According to DFT-PBE, W7Ta (space group No. 115) has an average DOS within approximately ±0.4 eV of the Fermi level of 0.483 states/eV per atom.
At the r²SCAN+D4 level, a sheet of La2C2IBr shows an average DOS within approximately ±0.4 eV of the Fermi level of 0.270 states/eV per atom.
According to DFT-PBEsol, beta-MoGe2 (+1% biaxial strain in the (001) plane) has an average DOS within approximately ±0.4 eV of the Fermi level of 0.249 states/eV per atom.
When CrSe (P63/mmc) is measured, the ordered moment is 2.9 μB (powder, for Cr, in the basal plane, neutron diffraction). According to DFT-PBE, CrSe (space group No. 194) (remark: not the ground state) has an average DOS within approximately ±0.4 eV of the Fermi level of 0.604 states/eV per atom, a spin polarisation near the Fermi level of 38.73 % and a largest local magnetic moment (spin contribution) of 3.778 μB.
At the DFT-PBEsol level, modderite (CoAs) shows an average DOS within approximately ±0.4 eV of the Fermi level of 0.560 states/eV per atom.
At the DFT-PBEsol level, Sb_Pd^× (4-fold site) in LaPd2Sb2 (space group No. 129) (30-atom simulation cell) shows an average DOS within approximately ±0.4 eV of the Fermi level of 0.387 states/eV per atom.
According to AM05, Cd_Au in LiAuSn (space group No. 194) (8.33% Cd doping) has an average DOS within approximately ±0.4 eV of the Fermi level of 0.267 states/eV per atom.
According to DFT-PBE, an ultrathin sheet of WReS4 has an average DOS within approximately ±0.4 eV of the Fermi level of 0.382 states/eV per atom.
At the DFT (LDA) level, In_Sn in Si3Ge2Sn (space group No. 156) (1 out of 4) shows an average DOS within approximately ±0.4 eV of the Fermi level of 0.102 states/eV per atom.
According to DFT-r2SCAN, ScNi6C2S2 (space group No. 6) has an average DOS within approximately ±0.4 eV of the Fermi level of 0.514 states/eV per atom.
According to rev-vdW-DF2, SnO (space group No. 59) (-1.6% biaxial strain in the (100) plane) (remark: doubtful) has an average DOS within approximately ±0.4 eV of the Fermi level of 0.039 states/eV per atom.
According to r²SCAN+SOC, BaCa5 (space group No. 12) has an average DOS within approximately ±0.4 eV of the Fermi level of 1.166 states/eV per atom.
According to optB88-vdW, TaNbRu3Co3 (space group No. 99) has an average DOS within approximately ±0.4 eV of the Fermi level of 1.113 states/eV per atom.
At the PBE+D3(BJ) level, NbWSe2Te2 (space group P3m1) (remark: doubtful) shows an average DOS within approximately ±0.4 eV of the Fermi level of 0.461 states/eV per atom.
According to revPBE, Zn substituting for Al in D019 YAl3 (space group P63/mmc) (1 in 18) has an average DOS within approximately ±0.4 eV of the Fermi level of 0.359 states/eV per atom.
At the DFT-PBEsol level, Mn2FeCo2Ni7 (space group No. 6) shows an average DOS within approximately ±0.4 eV of the Fermi level of 1.125 states/eV per atom, a spin polarisation near the Fermi level of 3.63 %, a largest local magnetic moment (spin contribution) of 2.818 μB and a ΔH_mix relative to Mn3Co2Ni7 (P2/m) and Fe3Co2Ni7 (P2/m) of 1.353 meV per atom.